First-principles data

compound & space group & system & method & result & expt. \\
\hline
Sc$_2$YN$_3$ & P$\bar{3}$m1, #164 & in the Sc$_2$InN$_3$ lattice & DFT-PBE & D(E) averaged from about 0.2 eV below to about 0.2 eV above E$_F$ 0.027 states/eV per atom & - \\
wurtzite AlN & P63mc & -1.6% uniaxial strain along [11-20] & DFT-PBEsol & volume 10.4 Å3/atom & unstrained AlN (P63mc): volume 10.43 Å³/atom (diffraction) \\